Simulation summary

InScCu₂O₂Te₂ (P4mm) (at 5 gigapascals) was studied in r2SCAN meta-GGA, where its lowest zone-center optical phonon frequency (negative if imaginary) equals 48.11 1/cm. GeBiTe₃ (P-31m) was studied in rVV10, where its bulk modulus B equals 26 GPa. Within HSE06 hybrid DFT, TiRhAl (P6₃/mmc) is found to have a V/N of 14.5 A^3/atom. Within rVV10, Ca₃Ni₂O₅ (Immm) is found to have a magnetic moment per atom of 0.06 μB/atom. La₂C₂N₄ClF (Pm) was studied in SCAN+rVV10 (remark: doubtful), where its effective mass of electrons equals 1.91 m0. Within r2SCAN meta-GGA, TiWGe (P-62m) is found to have a lattice parameter a of 7.025 Å, a cell length c of 3.302 Å, a ρ of 10.74 g/cm3 and a mean nearest-neighbor separation of 2.590 Å. Within r2SCAN meta-GGA, RbAlSe₂ (R-3m) is found to have a lowest zone-center optical phonon frequency (negative if imaginary) of 72.88 1/cm, an average lattice thermal conductivity at room temperature of 2.464 W/m·K, a κL (⊥ c, 300 K) of 2.699 W/m·K, a c-axis lattice thermal conductivity at room temperature of 1.994 W/m·K and an orientation-averaged phonon thermal conductivity at room temperature for isotopically pure material of 2.485 W/m·K. RbNa₂AgO₂ (Pnnm) was studied in PBE0+SOC, where its V/N equals 19.2 A^3/atom. Within DFT (PBEsol), InAl₅As₄Sb₂ (P3m1) is found to have an E_f of -0.25 eV per atom. Within HSE12s, Hf2Sn2Te5S3 (P1) (remark: doubtful: it includes the strain energy of another functional's geometry) is found to have an alloy formation enthalpy from the C2/m parent compounds HfSnS₄ and HfSnTe₄ of 3.413 meV atom⁻¹. SrAuIn₂Ge (I4mm) (under uniaxial strain of +1% in the [110] direction) was studied in HSE06 hybrid DFT, where its lowest zone-center optical phonon frequency (negative if imaginary) equals 55.43 1/cm. InGa2P3 (I-4m2) was studied in DFT (PBEsol), where its V/N equals 21.8 A^3/atom. PdPt₃ (I4/mmm) was studied in HSE06 hybrid DFT, where its lowest zone-center optical phonon frequency (negative if imaginary) equals 63.50 1/cm. Within HSE06 hybrid DFT, TiNbRu₃Ga (Amm2) (under uniaxial strain of +3% in the [001] direction) is found to have a calculated band gap of 0.00 eV. PdAg₇ (Fm-3m) was studied in DFT-LDA, where its density of states within about 0.2 eV of the Fermi energy equals 0.240 states/eV per atom. ScAlN₂ (Amm2) was studied in HSE06 hybrid DFT, where its V/N equals 9.9 A^3/atom. NaBi₂TaO₆ (R3) (+3% (10-10) biaxial strain) was studied in r2SCAN meta-GGA, where its calculated minimum direct band gap equals 3.571 eV. CdMn4Se4Te (Cm) (on the lattice of CdZn4Se4Te) was studied in DFT (PBEsol), where its calculated band gap equals 0.00 eV. HfZr2Pt3Sn3 (Amm2) was studied in DFT (PBEsol), where its calculated band gap equals 0.00 eV. Pb₇S₃Se₄ (R3m) was studied in DFT-LDA, where its V/N equals 25.9 A^3/atom. KNa3SiCN4 (Cm) was studied in PET-OMat-S (machine-learned potential), where its G_Hill equals 13.27 GPa, its E_VRH equals 34.96 GPa, its maximum phonon frequency at Γ (simulation cell) equals 1956 1/cm, its Poisson's ratio (Voigt–Reuss–Hill average) equals 0.317, its polycrystalline longitudinal sound velocity equals 4.923 km s⁻¹ and its aggregate shear-wave velocity VS equals 2.548 km s⁻¹. Within HSE06 hybrid DFT, CsKAsH (P3m1) is found to have an E_f of -0.36 eV per atom. NaCaYF₆ (P3) was studied in PET-MAD-S 1.6 (machine-learned potential), where its bulk modulus B equals 88 GPa. Within GLLB-SC, MgPb₂SnSe₄ (C2/m) is found to have a calculated band gap of 0.88 eV. V4Fe3Co3Al2 (I4/mmm) was studied in DFT (PBEsol), where its V/N equals 11.4 A^3/atom. Al₂S₂Se (Immm) was studied in DFT (PBEsol), where its effective mass of electrons equals 0.45 m0. Within r2SCAN meta-GGA, V₈Au (I4/mmm) is found to have a density of states within about 0.2 eV of the Fermi energy of 0.959 states/eV per atom. In experiments on SiSe2 (Ibam), the volume is 28.25 Å³/atom (diffraction). silicon diselenide (I-42d) was studied in DFT (PBEsol), where its V/N equals 25.4 A^3/atom. Within PET-OMat-S (machine-learned potential), LuIrSi3 (I4mm) is found to have a lowest zone-center optical phonon frequency (negative if imaginary) of 82.18 1/cm. Within r2SCAN+rVV10, A15 Mo₃Sn is found to have a V/N of 16.5 A^3/atom. Within r2SCAN+rVV10, La₂ZnPtO₆ (R-3) is found to have a V/N of 12.4 A^3/atom. Within r2SCAN meta-GGA, YCo₂SiAs (Fmm2) is found to have a density of states within about 0.4 eV of the Fermi energy of 0.491 states/eV per atom, a spin polarization near the Fermi level of 7.15 % and a maximum site-projected spin moment of 0.798 μ_B.